Simulation summary

Compound; Symmetry; Case; Theory; Remark; Result; experiment
La3YIn4O12; Pm; -; r²SCAN; -; "density 6.963 g/cm³; mean distance to the nearest neighbour 2.198 Å; lattice constant a 5.670 Å; lattice constant b 8.217 Å; lattice constant c 5.923 Å; β of the conventional cell 90.06 °"; -
tetragonal Ba5Sb2OS; P4/mmm; -; AM05; -; "hole mass (harmonic mean over directions) 0.217 m_e; shear modulus (Hill average) 22.30 GPa; Young's modulus (Hill average) 55.92 GPa; elastic constant C11 73.18 GPa; elastic constant C12 19.18 GPa"; -
trigonal Sc2O2Se; P-3m1; -; r²SCAN; -; "density 4.660 g/cm³; mean distance to the nearest neighbour 2.264 Å; lattice constant a 3.580 Å; lattice constant c 6.451 Å; mean distance from the Sc site to its 4 nearest neighbours 2.127 Å"; -
rhombohedral Zn3InAlS6; R3m; constrained to the Zn3GaAlS6 lattice; GAM; -; calculated smallest direct gap 0.439 eV; -
rhombohedral SrGeBr; R-3m; -; PBEsol; -; "shear modulus (Hill average) 11.72 GPa; Young's modulus (Hill average) 30.39 GPa; Poisson's ratio (Hill average) 0.297; longitudinal speed of sound in a polycrystal 3.041 km/s; transverse speed of sound in a polycrystal 1.634 km/s; elastic Debye temperature 174.2 K"; -
monoclinic ordered Si0.5Sn0.5; Cm; P = 3 GPa; GFN1-xTB (tight binding); -; lowest optical phonon at the zone centre (negative if imaginary) 11.90 cm⁻¹; -
trigonal ordered Cd0.5Zn0.5S0.75Se0.25; P3m1; -; PBEsol; -; bulk modulus 64 GPa; -
cubic YAg4In; F-43m; -; HSE06; doubtful: the average over energy may be far from the value at the Fermi level itself, and can even change the other way; density of states within about 0.2 eV of the Fermi level 0.104 states/eV per atom; -
rock-salt barium oxide; Fm-3m; +1.2% (001) biaxial strain; HSE06; -; calculated smallest direct gap 3.196 eV; unstrained BaO (NaCl type, Fm-3m): smallest direct gap 3.98 eV (single crystal, 2 K, direct gap at X point)
K2Ti2F4Br3Cl; I4mm; -; PBEsol; -; volume 22.0 Å³/atom; -
AlB3N3As; R3m; -; MACE-MPA-0 (machine-learned potential); -; lowest optical phonon at the zone centre (negative if imaginary) 123.1 cm⁻¹; -
trigonal In3BN3P; P3m1; +2% (11-20) biaxial strain; HISS; -; calculated band gap 0.39 eV; -
tetragonal ordered In0.75Al0.25As; P-4m2; -; r²SCAN; without LO-TO splitting; highest zone-center phonon 348 cm-1; -
monoclinic Sn4PbGeSi2; Cm; +1.5% (001) biaxial strain; r²SCAN; -; lowest optical phonon at the zone centre (negative if imaginary) 26.59 cm⁻¹; -
CuIn3P2S2; P-4m2; -; PBEsol; -; formation energy -0.35 eV/atom; -
Sc4P3S; Pm-3m; -; PET-OMAD-S (machine-learned potential); -; bulk modulus 103 GPa; -
orthorhombic PbSi7C2Ge6; Imm2; -0.8% [001] uniaxial strain; HSE06; -; volume 18.7 Å³/atom; -
3R-tantalum diselenide; R3m; -; BEEF-vdW; -; volume 24.0 Å³/atom; TaSe2 (P63/mmc): volume 21.58 Å³/atom (diffraction)
NiZrF6; Fm-3m; +0.75% biaxial strain in the (001) plane; PBE0-1/3; -; "largest spin moment on one atom 1.841 μB; energy relative to the unstrained cell 1.281 meV/atom; mean in-plane stress, positive in tension 1.671 GPa"; -
orthorhombic HfCuZn; Immm; -; PBEsol; -; volume 15.2 Å³/atom; -
orthorhombic antimony trifluoride; Cmcm; -; r²SCAN+D3(BJ); without LO-TO splitting; highest zone-center phonon 500 cm-1; -
orthorhombic Cs2ZnCl3F2; Amm2; -; HSE03; -; "density of states within about 0.4 eV of the Fermi level 0.624 states/eV per atom; highest zone-centre vibration of the computed cell 396.6 cm⁻¹"; -
VWRhPt; Pmmm; -; r²SCAN; without LO-TO splitting; highest zone-center phonon 236 cm-1; -
tetragonal NaLiTe; P4/nmm; -; PBEsol; -; static dielectric constant 10.7; -
monoclinic ordered Sn0.125Si0.875; Cm; -0.8% (001) biaxial strain; TASK; -; calculated band gap 0.64 eV; -
monoclinic MnHgCl2; C2/m; -; HISS; -; calculated band gap 2.55 eV; -
MgCd3SeTe3; Pmm2; -; SCAN; -; calculated smallest direct gap 1.182 eV; -
cubic La3YO; Pm-3m; constrained to the La3InO lattice; mBEEF; doubtful; density of states within about 0.2 eV of the Fermi level 0.752 states/eV per atom; -
orthorhombic Ca3SnSe4; Cmmm; -; optB88-vdW; -; electron effective mass 0.29 m_e; -
rhombohedral ordered Cd0.6Hg0.4S; R3m; -1% [0001] uniaxial strain; PBEsol+D3; -; "energy relative to the unstrained cell 0.425 meV/atom; uniaxial stress, positive in tension -0.549 GPa"; -
trigonal HfTi2S4Se2; P-3m1; -; PBEsol+DMFT; -; "largest lasting moment of a d shell in the paramagnet 0.077 μB; largest instantaneous moment of a d shell 1.448 μB"; -
tetragonal Cu4Sb; I4/m; -; MACE-MPA-0 (machine-learned potential); -; "elastic constant C44 33.17 GPa; Poisson's ratio (Hill average) 0.383; longitudinal speed of sound in a polycrystal 4.035 km/s; transverse speed of sound in a polycrystal 1.758 km/s; elastic Debye temperature 244.2 K"; -